First-principles data

1. tetragonal Cs3PtO4 (I4/mmm), (100)-oriented surface, t_film = 6.7 Å: DFT (r2SCAN) surface energy per unit area 0.39 J/m2
2. B2 IrAl, Li on the Al site, 1 in every 16 substituted: DFT (PBEsol) substitutional energy 0.11 eV
3. tetragonal Hg2Zn3S4Se (I-4m2): DFT (PBEsol) effective mass of electrons 0.08 m_0
4. tetragonal indium mononitride (InN) (P4_2/mnm): r²SCAN+D3(BJ) V/N 16.2 Å^3/atom; vs observed: InN (P63mc): volume = 15.39 Å³/atom (diffraction)
5. orthorhombic La3RhAu (Cmcm): DFT (PBEsol) V/N 28.6 Å^3/atom
6. Al4P2AsSb (Amm2), Te substituting for As, 1 in 6: r²SCAN+rVV10 (remark: doubtful) substitutional energy 1.08 eV
7. trigonal LiZrMn2Se6 (P-3m1), neutral vacancy on the Se sublattice (next to 3 Zr), 30-atom simulation cell: MVS (remark: doubtful) cell spin magnetic moment 21.97 μB
8. rhombohedral CaIn2SnO6 (R3): GW (G₀W₀@HSE06) calculated maximum gap around the Fermi energy 3.770 eV, calculated energy gap between occupied and unoccupied states 3.770 eV
9. tetragonal Ca2PdH4 (I4/mmm), (100)-oriented surface, t_film = 7.0 Å: vdW-DF-cx ionisation energy 3.11 eV
10. rhombohedral Sr3Ag2 (R-3), Ba on the Sr site (14-fold site), x_Ba = 5.56%: DFT (PBEsol) DOS near E_F (about ±0.4 eV) 0.763 states/eV per atom
11. trigonal HfPt2S2Se4 (P3m1), neutral vacancy on the S sublattice (next to 3 Hf), 36-atom simulation cell: rVV10 DOS near E_F (about ±0.4 eV) 0.296 states/eV per atom
12. trigonal LiMn3S4F2 (P-3m1), Se on the S site (3-fold site), 1 in every 12 substituted: hybrid DFT (HSE06) (remark: doubtful: it includes the strain energy of another functional's geometry) substitutional energy 0.11 eV
13. monoclinic SrAgBiSe3 (P2_1/m), neutral vacancy on the Se sublattice (next to 1 Ag, 2 Bi and 3 Sr), 24-atom simulation cell, with respect to the elemental phases: DFT (PBEsol) formation energy E_f 1.89 eV
14. HfTaC2 (P4/nmm), (110) surface, 9.0 Å film: DFT (r2SCAN) workfunction 3.51 eV
15. monoclinic La3FeAu (C2/m), (010)-oriented surface, t_film = 7.7 Å: hybrid DFT (HSE06) DOS near E_F (about ±0.2 eV) 0.717 states/eV per atom, DOS spin polarization near E_F -2.50 %, largest local magnetic moment (spin contribution) 2.431 μB
16. orthorhombic SrIr2B2 (Fddd), Al on the B site, 1 in every 12 substituted: optB88-vdW DOS near E_F (about ±0.4 eV) 0.203 states/eV per atom
17. TiNbFe4 (F-43m), Cu substituting for Fe, 1 in 16: DFT-LDA (remark: doubtful: it includes the strain energy of another functional's geometry) substitutional energy 0.39 eV
18. HfNbIn (I4mm), (110) surface, 12.5 Å film: hybrid DFT (HSE06) workfunction 4.54 eV
19. ordered PtS1.5Se0.5, Sb on the S site (site 3 of 3) in a sheet, 1 in every 18 substituted: DFT (r2SCAN) calculated maximum gap around the Fermi energy 1.497 eV, calculated energy gap between occupied and unoccupied states 0.000 eV
20. triclinic ZnGaAlSe3Te (P1), neutral antisite Zn on the Ga sublattice, 35-atom simulation cell, with respect to the elemental phases: r²SCAN+D4+SOC (remark: doubtful: it includes the strain energy of another functional's geometry) formation energy E_f 0.86 eV
21. rhombohedral Pt3GaO8 (R-3m), neutral native Ga interstitial, 24-atom simulation cell: optB88-vdW DOS near E_F (about ±0.4 eV) 0.338 states/eV per atom
22. rhombohedral Cu2SnCl6 (R3), Pb on the Cu site (site 2 of 2), 1 in every 8 substituted: r²SCAN+rVV10 calculated maximum gap around the Fermi energy 1.922 eV, calculated energy gap between occupied and unoccupied states 0.170 eV
23. monoclinic HgGa2S2Se2 (C2), Au on the Hg site, 1 in every 5 substituted: hybrid DFT (HSE06) calculated maximum gap around the Fermi energy 0.954 eV, calculated energy gap between occupied and unoccupied states 0.573 eV, cell spin magnetic moment 1 μB, largest local magnetic moment (spin contribution) 0.270 μB
24. Sr2IrZn7 (P-4m2), neutral Sr vacancy, 30-atom cell, from the pure elements: PET-MAD-S 1.6 (machine-learned potential) (remark: doubtful: it relaxed to a cell whose proportions differ from the given one's by over 8%) formation energy E_f 2.97 eV
25. cubic AuSnBi (F-43m), (110)-oriented surface, t_film = 9.7 Å: r²SCAN+SOC (remark: doubtful) DOS near E_F (about ±0.2 eV) 0.415 states/eV per atom
26. orthorhombic TaV2Si6 (C222), (001)-oriented surface, t_film = 19.2 Å: OFR2 DOS near E_F (about ±0.2 eV) 0.532 states/eV per atom
27. tetragonal LaZrPd2 (P4/mmm), (110)-oriented surface, t_film = 9.5 Å: DFT (r2SCAN) surface energy per unit area 1.03 J/m2
28. MgZn2CrN4 (Pmn21), Cd substituting for Zn, 1 in 8: hybrid DFT (HSE06) calculated maximum gap around the Fermi energy 2.180 eV, calculated energy gap between occupied and unoccupied states 2.180 eV
29. tetragonal B2CS (I-42d): DFT (PBEsol) V/N 8.7 Å^3/atom
30. trigonal Sc3HfC2S2 (P3m1): DFT (PBEsol) stiffness matrix element C33 289.3 GPa, stiffness matrix element C44 111.7 GPa, VRH Poisson's ratio 0.204, speed of sound (longitudinal, polycrystalline) 7.190 km s⁻¹, v_t (polycrystal) 4.385 km s⁻¹, Debye temperature (elastic) 587.9 K
31. tetragonal MgIn2Ga2 (P4/mbm), (100)-oriented surface, t_film = 10.8 Å: BEEF-vdW calculated energy gap 0.00 eV
32. tetragonal Ca2Pt3NiGe4 (P-4m2), neutral vacancy on the Ge sublattice (site 2 of 3), 30-atom simulation cell, with respect to the elemental phases: SevenNet-0 (machine-learned potential) formation energy E_f 0.75 eV